Computed values

| Formula | Symmetry | Case | Functional | Remark | Result | observed |
|---|---|---|---|---|---|---|
| Ba$_{3}$MoO$_{6}$ | C2/m, No. 12 | ε$_{biax}$ = -1% in the (010) plane | r2SCAN meta-GGA | - | unit-cell parameter a 10.39 angstrom; length of lattice vector b 6.152 angstrom; c lattice constant 6.252 angstrom; density ρ 6.006 g/cc; mean NN distance 2.144 angstrom; d$_{min}$(Ba–first shell) 2.579 angstrom | - |
| KLiMgTe$_{2}$ | I-4m2, No. 119 | - | DFT (PBEsol) | - | average volume per atom 30.1 Å^3/atom | - |
| Ni2B | I4/mcm | - | HSE06 hybrid DFT | - | calculated bandgap energy 0.00 eV | band gap 0 eV (metallic, no gap) |
| CsClF$_{2}$ | R-3m, No. 166 | - | PET-MAD-S 1.6 (machine-learned potential) | - | E$_{f}$ -1.81 eV atom⁻¹ | - |
| Tl3VSe4 | I-43m | +1.5% biaxial strain in the (111) plane | r2SCAN meta-GGA | without LO-TO splitting | top zone-centre optical mode 374 cm-1 | unstrained Tl3VSe4 (I-43m): highest zone-centre phonon 366 cm⁻¹ (at 300 K, by Raman spectroscopy) |
| ScNiF$_{6}$ | R-3, No. 148 | - | PET-OMat-S (machine-learned potential) | - | lowest optical-branch frequency at the BZ center (negative for an imaginary mode) 99.04 cm-1 | - |
| orthorhombic ordered CsTa0.5Nb0.5O3 | No. 38 | - | DFT (PBEsol) | - | lowest optical-branch frequency at the BZ center (negative for an imaginary mode) 104.1 cm-1; ε$_{∞}$ (isotropic average) 4.613; n$_{avg}$ (long-wavelength limit, mean over directions) 2.148 | - |
| BeMg$_{2}$Zn$_{2}$Te$_{5}$ | R3m, No. 160 | -2.4% [1-100] uniaxial strain | r2SCAN meta-GGA | - | lowest optical-branch frequency at the BZ center (negative for an imaginary mode) 27.14 cm-1; ε$_{∞}$ (isotropic average) 6.414; n$_{avg}$ (long-wavelength limit, mean over directions) 2.533 | - |